Q: What does CAM-B3LYP give for Cs2TlCl3 [Immm] (on the lattice of Cs2TlBr3)?
A: The computed smallest direct gap is 8.005 eV.

Task: estimate the rMS-RPBEl result for MnAs<sub>2</sub>Se<sub>2</sub> [P-3m1].
Answer: net moment 0.50 μB per atom

Q: What does PBEsol give for Rb<sub>2</sub>CaMgSb<sub>2</sub> [P-4m2] (remark: doubtful)?
A: The hole mass (harmonic mean over directions) is 0.815 m_e.

Task: estimate the HSE06 result for Rb3K2CuAsP [R-3m] (R-3m order with 100% unlike pairs).
Answer: energy relative to the R3m order 0.010 meV/atom

Q: What does r²SCAN+rVV10 give for CdHg<sub>3</sub>Zn<sub>4</sub>Se<sub>8</sub> [P3m1]?
A: The volume is 25.5 Å³ per atom.

Q: What does PET-OMat-S (machine-learned potential) give for Sc<sub>2</sub>HfIn [P4/mmm]?
A: The shear modulus (Hill average) is 41.02 GPa, the Young's modulus (Hill average) is 103.2 GPa, the elastic constant C11 is 123.8 GPa, the elastic constant C12 is 30.59 GPa, the elastic constant C13 is 59.53 GPa and the elastic constant C33 is 92.56 GPa.

Task: estimate the PET-MAD-S 1.6 (machine-learned potential) result for Ga<sub>5</sub>N<sub>2</sub>PBi<sub>2</sub> [R3m].
Answer: volume 20.1 Å³ per atom

Q: What does PBEsol give for CsRbBrI [P4/mmm] (-3% uniaxial strain along [100]) (remark: without LO-TO splitting)?
A: The top optical phonon is 89 cm⁻¹.

Q: What does PET-MAD-S 1.6 (machine-learned potential) give for Be<sub>2</sub>Zn<sub>5</sub>S<sub>4</sub>Se<sub>3</sub> [R3m] (remark: without LO-TO splitting)?
A: The top optical phonon is 577 cm⁻¹.

Task: estimate the r2SCAN result for Ba<sub>2</sub>LaAcO<sub>4</sub>Cl<sub>2</sub> [Amm2].
Answer: median energy of the optical transitions 8.947 eV

Q: What does PBEsol+SOC give for KUCuSe<sub>3</sub> [Cmcm]?
A: The net moment is 0.28 μB per atom.

Q: What does mBJ give for KAlTe2 [P42/m] (+3% biaxial strain in the (001) plane, other dimensions held)?
A: The mean electron mass is 1.27 electron masses.

Task: estimate the r²SCAN+rVV10 result for Sc<sub>2</sub>ZnGeO<sub>5</sub> [P3m1].
Answer: mean electron mass 0.52 electron masses

Q: What does TASK give for ordered MgP<sub>0.5</sub>Sb<sub>1.5</sub> [Cmc2<sub>1</sub>]?
A: The computed smallest direct gap is 0.964 eV.

Task: estimate the HSE06 result for MgB2GeO6 [R-3].
Answer: computed band gap 6.67 eV

Q: What does mBEEF give for NbTi2O6 [P-31m]?
A: The computed band gap is 0.00 eV.

Q: What does r²SCAN+rVV10 give for InBiSe<sub>2</sub> [R3m] (+1.5% uniaxial strain along [1-100])?
A: The computed smallest direct gap is 0.515 eV.

Task: estimate the LDA result for CaNiF<sub>6</sub> [R-3] (+3.6% biaxial strain in the (11-20) plane).
Answer: computed band gap 1.51 eV

Q: What does HSE06 give for Zn<sub>4</sub>Pd<sub>2</sub>GaAl [P-6m2]?
A: The computed band gap is 0.00 eV.

Q: What does PBEsol give for VPbO<sub>2</sub> [R-3m] (spins tetrahedral)?
A: The net moment is 0.00 μB per atom.

Task: estimate the GAM result for Ti4Au3 [I4/mmm].
Answer: computed band gap 0.00 eV

Task: estimate the HSE06 result for Mg<sub>2</sub>CuInSe<sub>4</sub> [I-4] (at 6 GPa).
Answer: volume 23.3 Å³ per atom

Q: What does r2SCAN give for La<sub>2</sub>C<sub>2</sub>N<sub>4</sub>O [C2/c]?
A: The volume is 13.9 Å³ per atom.
In experiments on it, the volume is 13.86 Å³/atom (diffraction).

Task: estimate the MACE-MPA-0 (machine-learned potential) result for Ni3RhPt2 [P3m1].
Answer: elastic constant C44 38.77 GPa, Poisson's ratio (Hill average) 0.363, longitudinal speed of sound in a polycrystal 4.748 km/s, transverse speed of sound in a polycrystal 2.200 km/s and elastic Debye temperature 310.9 K

Task: estimate the MS-B86bl result for ZrTiFe2Ir2Ga2 [I222] (remark: doubtful: it includes the strain energy of another functional's geometry).
Answer: energy of formation -0.55 eV per atom

Task: estimate the PBEsol result for Zr<sub>2</sub>CoNiSi<sub>2</sub> [C2/m].
Answer: density of states within about 0.2 eV of the Fermi level 0.568 states/eV per atom

Task: estimate the PBEsol result for CuCoP<sub>2</sub>O<sub>7</sub> [C2] (at 8 GPa).
Answer: lattice constant a 6.385 Å, lattice constant b 8.061 Å, lattice constant c 4.421 Å, density 4.452 g/cm³, mean distance to the nearest neighbour 1.606 Å and shortest distance from Co to its first shell of neighbours 1.933 Å

Q: What does SG4 give for Ga<sub>7</sub>N<sub>2</sub>P<sub>2</sub>As<sub>3</sub> [R3m] (+1.2% shear strain between [0001] and [1-100])?
A: The computed band gap is 0.00 eV.

Task: estimate the GW (G₀W₀@r²SCAN) result for RuO4 [C2/c] (+2% biaxial strain in the (001) plane, other dimensions held).
Answer: computed smallest direct gap 5.069 eV

Task: estimate the HSE06 result for CuPS3 [P42/mnm] (at 3 GPa).
Answer: lattice constant a 5.128 Å, lattice constant c 14.95 Å, density 3.221 g/cm³, mean distance to the nearest neighbour 2.072 Å, shortest distance from P to its first shell of neighbours 1.997 Å and longest distance from P to its first shell of neighbours 2.094 Å
Experimentally, CuPS3 (P42/mnm) at ambient pressure has a = 5.256, c = 15.066 Å (X-ray diffraction).

Q: What does HISS give for AgHF<sub>2</sub> [P6<sub>3</sub>/mmc] (+2.4% biaxial strain in the (0001) plane)?
A: The mean electron mass is 0.61 electron masses.

Task: estimate the HSE06 result for LiN<sub>3</sub> [R-3m].
Answer: mean electron mass 1.55 electron masses